Calculated properties

Q: What does r2SCAN+rVV10 give for ordered Sr4Sb2Se0.5S0.5(100) (space group I-4) (alternative termination) (remark: may be polar)?
A: The surface energy is 0.88 J/m2.

Q: What does r2SCAN+U give for Bi2Ti2O7 (space group P21)?
A: The volume is 12.8 Å³/atom.

Measurements on NiS (R3m) find a volume of 13.96 Å³/atom (diffraction).
Q: What does r²SCAN give for millerite (NiS) (space group R3m)?
A: The volume is 13.9 Å³/atom.

Q: What does r2SCAN, of the electrons alone, at long wavelengths give for Dy2Al2TeSe5 (space group Amm2)?
A: The birefringence is 0.051 and the refractive index is 3.069.

Experiment gives GaS (P63/mmc) a formation enthalpy of -194.1 kJ/mol (298 K).
Q: What does r2SCAN+rVV10 give for GaS (space group R-3m)?
A: The formation energy is -0.77 eV/atom.

Task: estimate the a learned potential, harmonic, on a structure that the potential relaxed and DFT didn't result for Na9CoGe6O18 (space group R3c).
Answer: lowest optical phonon at Γ (negative if imaginary) by a learned potential 73 cm⁻¹, highest phonon at Γ without the LO shift by a learned potential 913 cm⁻¹, lowest phonon among the waves that double the cell (negative if imaginary) by a learned potential 62 cm⁻¹, most imaginary phonon (negative, or 0 if there is none) by a learned potential 0 cm⁻¹, top of the phonon spectrum by a learned potential 917 cm⁻¹ and mean phonon frequency by a learned potential 365 cm⁻¹

Task: estimate the HSE06 result for Sr2ZnSb2 (space group Pm).
Answer: calculated band gap 0.00 eV

Q: What does r²SCAN give for Ba4Tc6O19 (space group I23) (remark: the magnetic order is undecided)?
A: The largest atomic moment is 0.66 μB, the magnetisation is 0.00 T and the lead of parallel spins over the best other order is -24 meV per magnetic atom.

Q: What does r²SCAN give for Zn12(NH2)12ClF11 (space group Cm)?
A: The density is 2.71 g/cm³, the energy above competing phases is 24 meV/atom and the cohesive energy is 3.36 eV/atom.

Experiment gives CuAlO2 (delafossite, R-3m) a linear thermal expansion coefficient of 4.1 10⁻⁶/K (along c, 298 to 1273 K).
Task: estimate the r²SCAN result for 2H-CuAlO2 (space group P63/mmc).
Answer: mean linear thermal expansion at 300 K in the full quasi-harmonic approximation by r2SCAN 6.6 10⁻⁶/K, share of the positive part of the expansion at 300 K that modes with a negative Grüneisen parameter cancel, by r2SCAN 0.00 % and ratio of the lattice thermal conductivity to the linear expansion at 300 K in r2SCAN 9.98 MW/m

Task: estimate the HSE06 result for Pr3HfAs2F7 (space group P-3m1) (remark: 4f levels left out).
Answer: calculated least direct gap 1.35 eV

Q: What does r²SCAN give for TaCoGe (space group F-43m)?
A: The volume is 15.1 Å³/atom.

Task: estimate the r²SCAN result for KNa4Ca4(AsO4)4F (space group I-4).
Answer: net magnetic moment 0.00 μB/atom

Task: estimate the r²SCAN result for LiMg3Ti2B12 (space group P6mm).
Answer: formation energy -0.46 eV/atom

Task: estimate the r²SCAN result for the (210) surface of Ru2B (space group P42/mnm).
Answer: surface energy 1.47 J/m2

Q: What does r²SCAN give for Li2Lu2Y4N7 (space group R-3m)?
A: The calculated band gap is 0.00 eV.

Task: estimate the r2SCAN+rVV10 result for As2SO8 (space group Cc).
Answer: formation energy -1.17 eV/atom

Q: What does r2SCAN+rVV10, from the Fermi surface give for PoTe (space group Fm-3m)?
A: The mean plasma frequency is 11.28 eV.

Q: What does r²SCAN give for Ca3SbO(210) (space group Pm-3m)?
A: The surface energy is 0.35 J/m2.

Task: estimate the r²SCAN result for Ta5W4B2 (space group Cmmm) (no spin).
Answer: formation energy -0.35 eV/atom

Task: estimate the HSE06 result for Mg4P6N12Te (space group P63mc).
Answer: calculated least direct gap 4.98 eV

Task: estimate the r²SCAN result for Sr3Lu4O9 (space group R32).
Answer: formation energy -3.48 eV/atom

Q: What does r²SCAN give for Zr2N (space group I41/amd) (spin-orbit: if heavy)?
A: The phonon-limited resistivity at 300 K along the best direction in r2SCAN, with any correction for spin-orbit coupling is 44.62 μΩ cm, the ratio of the highest to the lowest resistivity by direction in r2SCAN, with any correction for spin-orbit coupling is 1.05, the phonon-limited resistivity at 77 K by Ziman's formula in r2SCAN, with any correction for spin-orbit coupling is 5.89 μΩ cm, the rise of the phonon-limited resistivity with temperature at 300 K in r2SCAN, with any correction for spin-orbit coupling is 0.402 % per K, the Drude lifetime of the electrons at 300 K in r2SCAN, with any correction for spin-orbit coupling is 10.0 fs and the plasma energy in r2SCAN, with any correction for spin-orbit coupling is 3.26 eV.

Q: What does HSE06 give for Hf3Co2Cu2Bi4 (space group P-4m2)?
A: The calculated least direct gap is 0.15 eV.

Task: estimate the r²SCAN result for Sc3BeB3S (space group P3m1) (spin-orbit: if heavy).
Answer: resistivity at 300 K of a square wire 8 nm wide in r2SCAN, with any correction for spin-orbit coupling 40.1 μΩ cm

Q: What does r²SCAN give for Ba2MoO5 (space group Pna21)?
A: The electronic permittivity by r2SCAN is 4.29.

Q: What does r²SCAN give for GeSi2H4 (space group P21/c)?
A: The density is 1.83 g/cm³, the energy above competing phases is 30 meV/atom and the cohesive energy is 3.20 eV/atom.

Task: estimate the r²SCAN result for SrNi12B6 (space group R-3m).
Answer: redness a* less yellowness b* -5.0

Q: What does r²SCAN give for BeSiS3(100) (space group P42/mnm)?
A: The surface energy is 0.30 J/m2.

Q: What does r²SCAN give for LiLu2AgMg8S12 (space group P2/m)?
A: The net magnetic moment is 0.00 μB/atom.

Q: What does HSE06 give for Be2Mn2Al3Rh5Se16 (space group P2/m)?
A: The calculated least direct gap is 1.41 eV.

Experimentally, PtS (P42/mmc) has a cohesive energy of 4.83 eV per atom. Experimentally, PtS (cooperite, tetragonal, P42/mmc) has a density of 10.04 g/cm³.
Task: estimate the r²SCAN result for PtS (space group P42/m).
Answer: density 10.96 g/cm³, energy above competing phases 36 meV/atom and cohesive energy 4.83 eV/atom